Crystal & Space group & measured & Functional & Result \\
\hline
TaP & P-6m2 & TaP (I41md): bulk modulus = 225 GPa (synchrotron XRD in a diamond anvil cell) & DFT-r2SCAN & bulk modulus K 211 GPa \\
tetragonal GaSn$_{2}$Bi & No. 122 & - & r2SCAN+rVV10 & bandwidth of hyperbolic dispersion 0.00 eV; chroma in the L*a*b* color space 5; lightness in CIE L*a*b* colour space 73; CIELAB a* -1; CIE 1976 colour parameter b* -5; minimum principal-axis plasma energy ħω_p,min 1.53 eV \\